BIn3N2P2 (space group P-4m2) (+1.5% biaxial strain in the (001) plane, other dimensions held) was studied in r2SCAN, where its lowest q = 0 optical phonon frequency ν_opt (minus sign if imaginary) equals 74.99 cm⁻¹. WPd3 (space group I4/mmm) (at 10 GPa) was studied in LDA (VWN), where its density of states within about 0.2 eV of the Fermi energy equals 0.640 states/eV per atom and its average Fermi velocity equals 4.025 10⁵ m/s. Na3PTe4 (space group I-43m) was studied in PBEsol (remark: without LO-TO splitting), where its highest optical phonon frequency at Γ equals 326 cm⁻¹. Within r2SCAN, BaSrCa2O8 (space group C2/m) is found to have a density of 4.213 g/cm³, an average nearest-neighbor distance of 1.790 Å, an a of 12.41 Å, a b of 4.957 Å, a c-axis lattice parameter of 6.222 Å and a β (conventional cell) of 116.9 degrees. Within PET-OMAD-S (machine-learned potential), Ni6Sc4TiV (space group C2/m) (at 5 GPa) is found to have a mean atomic volume of 13.9 Å³ per atom. C4F12P2 (space group P-1) (at 1 GPa) was studied in PET-MAD-S 1.6+D3(BJ) (machine-learned potential), where its mean atomic volume equals 12.3 Å³ per atom. CdO5Zn4 (space group R3m) was studied in r²SCAN+rVV10, where its mean atomic volume equals 12.5 Å³ per atom. MgZnS2 (space group P-4m2) (+2% biaxial strain in the (001) plane, other dimensions held) was studied in OFR2, where its calculated electronic band gap equals 2.60 eV. Cl2O2Pb2Zn (space group C2/m) was studied in vdW-DF3-opt2, where its mean atomic volume equals 20.0 Å³ per atom. BePbSb2 (space group I-42d) was studied in PBEsol, where its mean atomic volume equals 28.6 Å³ per atom. Within PBEsol, Cd2MoN4W (space group P-6m2) is found to have a density of states within about 0.2 eV of the Fermi energy of 0.127 states/eV per atom. Within r2SCAN, F3NSr3 (space group P21/m) is found to have a m_e* of 0.49 m_0. Within r2SCAN, Cd2S3Se2Zn3 (space group Imm2) (+2% biaxial strain in the (010) plane) is found to have an a of 4.077 Å, a b of 3.952 Å, a c-axis lattice parameter of 29.28 Å, a density of 4.752 g/cm³, an average nearest-neighbor distance of 2.442 Å and a minimum first-shell coordination distance d_min of S of 2.371 Å. Within revTPSS, B2 AlNi (+2% uniaxial strain along [110]) is found to have a mean atomic volume of 11.8 Å³ per atom. When unstrained AlNi (Pm-3m) is measured, the volume is 11.96 Å³/atom (diffraction). NiSbY (space group F-43m) (-1.2% biaxial strain in the (001) plane) was studied in PBEsol (remark: without LO-TO splitting), where its highest optical phonon frequency at Γ equals 212 cm⁻¹. Within PBEsol, GeSe2 (space group I41/amd) is found to have a lowest q = 0 optical phonon frequency ν_opt (minus sign if imaginary) of -26.29 cm⁻¹. Within MACE-MPA-0 (machine-learned potential), CdMgSe5Zn3 (space group Imm2) (remark: without LO-TO splitting) is found to have a highest optical phonon frequency at Γ of 306 cm⁻¹. CN3Zr4 (space group I4/mmm) was studied in AM05, where its calculated electronic band gap equals 0.00 eV. BaMgSe2 (space group P4/mmm) was studied in r2SCAN, where its mean atomic volume equals 30.1 Å³ per atom. Within LDA, N2O2Pt (space group R-3m) (+4.5% biaxial strain in the (0001) plane) (remark: doubtful: it relaxed to a cell whose proportions differ from the given one's by over 8%) is found to have a mean atomic volume of 12.8 Å³ per atom. In4PAsSb2 (space group P-42m) was studied in HSE06, where its calculated electronic band gap equals 0.20 eV. Fe2NaO4Tl (space group C2) was studied in PBEsol, where its density equals 4.775 g/cm³, its average nearest-neighbor distance equals 1.998 Å, its a equals 7.814 Å, its c-axis lattice parameter equals 4.726 Å, its β (conventional cell) equals 122.4 degrees and its average nearest-neighbor distance at the 2-coordinate O site equals 1.861 Å. NbNi2Cu (space group P4/mmm) was studied in PET-OMat-S (machine-learned potential) (remark: without LO-TO splitting), where its highest optical phonon frequency at Γ equals 237 cm⁻¹. Ga3InP3Sb (space group R3m) (+1% biaxial strain in the (0001) plane) was studied in r²SCAN+SOC, where its strain-induced change in total energy equals 2.252 meV/atom and its direction-averaged in-plane stress σ_ip (positive for tension) equals 1.497 GPa.